Computed values

With MACE-MPA-0 (machine-learned potential), we obtain for LaCu3O4 in Pm-3n an atomic volume of 12.2 Å^3/atom. Calculations on BaAu2Al2 in C2/m (at 0.5 GPa) with r2SCAN meta-GGA yield an atomic volume of 23.2 Å^3/atom. Calculations on CaSiCl6 in R-3 with HSE06 hybrid DFT yield an atomic volume of 24.2 Å^3/atom. Calculations on C4H10N2O4 in P212121 (at 4 GPa) with rVV10 yield an atomic volume of 7.1 Å^3/atom. Measurements on C4H10N2O4 (P212121) at ambient pressure find a volume of 8.11 Å³/atom (diffraction).